DFT results

crystal, space group, case, expt., theory, remark, result
pucherite (BiO4V), -, -, -, SCAN, doubtful: it includes the strain energy of another functional's geometry, energy of formation -2.10 eV per atom
Ag12InSn3, P4/mmm, "neutral Ag vacancy defect (Vac_Ag) (site 4 of 5), 32 atoms/cell", -, DFT (r2SCAN), -, mean outward shift of the defect site's first shell of neighbours -0.031 Å; largest shift of a host atom 0.092 Å
AlCuNiZr, P-6m2, "Na replacing Zr (Na_Zr) (8-fold site), substitution level 1/8", -, DFT (PBEsol), -, substitution energy 2.60 eV
Cu2Pd3, P4/mmm, -, -, DFT (PBEsol), -, lowest optical phonon at the zone centre (negative if imaginary) 53.87 cm⁻¹
P2ScTi3, I4mm, -, -, MS-PBEl, -, density of states within about 0.4 eV of the Fermi level 0.749 states/eV per atom
Ag2ZnGeTe4, I-42m, -, -, rev-vdW-DF2, -, density of states within about 0.4 eV of the Fermi level 0.228 states/eV per atom
SiTa2, I4/mcm, "Re replacing Si (Re_Si), substitution level 1/8", -, DFT (r2SCAN), -, lattice constant a 6.213 Å; lattice constant c 5.066 Å; mean distance from the doped site to its 10 nearest neighbours 2.635 Å; change in volume per atom 1.777 %
CaTi2Ir3, P4/mmm, -, -, OFR2, doubtful: it includes the strain energy of another functional's geometry, energy of formation -0.77 eV per atom
CdHgOSe, Pca21, "(100) surface, 10.0 Å film", -, r2SCAN+rVV10, doubtful: it includes the strain energy of another functional's geometry, surface energy 0.53 J/m²
MgS2TeZn2(1 0 0) surface, Imm2, film 10.0 angstroms in thickness, -, HSE12, -, ionization potential 5.86 eV
KNaPtTe2, Cmc2_1, "Cl replacing Te (Cl_Te) (7-fold site), substitution level 1/12", -, hybrid DFT (HSE06), "doubtful: a hybrid seldom loses a moment, so this one has probably kept a false state from its start", calculated widest gap near the Fermi level 1.055 eV; calculated gap between filled and empty levels 0.000 eV; net spin moment of the cell 0.000 μB; largest spin moment on one atom 0.000 μB
H2CoO2, P-3m1, "sheet, 4 layers", -, r2SCAN+rVV10, -, density of states within about 0.2 eV of the Fermi level 1.009 states/eV per atom; spin polarisation near the Fermi level -100 %; largest spin moment on one atom 2.707 μB
AgGe4La2Pt3, C222, "Zn replacing Ge (Zn_Ge) (site 3 of 3), substitution level 1/12", -, DFT (r2SCAN), -, density of states within about 0.4 eV of the Fermi level 0.445 states/eV per atom
AgC2N3, Pnma, -, "a = 16.133, b = 3.612, c = 5.983 Å (diffraction, on the paper's own axes)", DFT (r2SCAN), -, lattice constant a 16.08 Å; lattice constant b 3.505 Å; lattice constant c 6.200 Å
AlInMg6Sr, P4mm, -, -, MS-B86bl, -, volume 25.8 Å³ per atom
Ra2AsI, R-3m, "neutral I interstitial, 28-atom cell", -, TASK, "doubtful: differences from other cells or methods may come from unequal k-meshes, smearings or other settings", largest spin moment on one atom 0.353 μB